Within DFT-LDA, Ti3TaCo12 (R-3m) is found to have an a of 4.958 Å, a c-axis lattice parameter of 24.27 Å, a mass density of 9.950 g cm⁻³, an average nearest-neighbor distance of 2.466 Å, a smallest first-neighbour distance of titanium of 2.456 Å and a maximum distance from Ti to its first-shell neighbors of 2.481 Å. Within GGA-PBE, Sc3InN4 (Pm-3m) is found to have an a of 4.564 Å, a mass density of 5.339 g cm⁻³ and an average nearest-neighbor distance of 2.282 Å. lanthanum lutetium scandium oxide (La$_4$LuSc$_3$O$_{12}$) (P$\bar{1}$) (ε_[001] = +1%, uniaxial) was studied in r²SCAN, where its a equals 5.700 Å, its cell length b equals 5.850 Å, its c-axis lattice parameter equals 8.264 Å, its mass density equals 6.372 g cm⁻³, its average nearest-neighbor distance equals 2.170 Å and its smallest first-neighbour distance of lanthanum equals 2.375 Å. KNaF2 (R-3m) was studied in GGA-PBEsol, where its a equals 3.499 Å, its c-axis lattice parameter equals 17.42 Å, its mass density equals 2.700 g cm⁻³, its average nearest-neighbor distance equals 2.440 Å, its smallest first-neighbour distance of fluorine equals 2.388 Å and its maximum distance from F to its first-shell neighbors equals 2.595 Å. Within GGA-PBEsol, copper silver aluminum selenide (CuAgAl$_2$Se$_4$) (I$\bar{4}$) (-2% (001) biaxial strain) is found to have an a of 5.607 Å, a c-axis lattice parameter of 11.40 Å, a mass density of 5.014 g cm⁻³, an average nearest-neighbor distance of 2.420 Å, a smallest first-neighbour distance of copper of 2.397 Å and a maximum distance from Cu to its first-shell neighbors of 2.397 Å. thortveitite-type cadmium pyroarsenate (ε_[001] = -1.2%, uniaxial) was studied in GGA-PBEsol, where its a equals 7.006 Å, its cell length b equals 9.156 Å, its c-axis lattice parameter equals 4.847 Å, its mass density equals 5.306 g cm⁻³, its average nearest-neighbor distance equals 1.800 Å and its smallest first-neighbour distance of cadmium equals 2.235 Å. When Cd2As2O7 (C2/m) is measured, a = 6.945, b = 9.037, c = 4.853 Å (X-ray diffraction, on the paper's own axes). Within GGA-PBE, L10 NiZn (-0.8% (001) biaxial strain) is found to have an a of 2.695 Å, a c-axis lattice parameter of 3.322 Å, a mass density of 8.542 g cm⁻³, an average nearest-neighbor distance of 2.528 Å, a smallest first-neighbour distance of zinc of 2.528 Å and a maximum distance from Zn to its first-shell neighbors of 2.695 Å. When unstrained NiZn (L1_0, P4/mmm) is measured, a = 2.76, c = 3.22 Å (small primitive tetragonal cell). ordered Si$_{0.5}$Ge$_{0.25}$Sn$_{0.25}$ (Cm) (ε_[100] = +1%, uniaxial) was studied in GGA-PBEsol, where its a equals 17.89 Å, its cell length b equals 3.986 Å, its c-axis lattice parameter equals 8.229 Å, its mass density equals 4.321 g cm⁻³, its average nearest-neighbor distance equals 2.436 Å and its smallest first-neighbour distance of silicon equals 2.336 Å.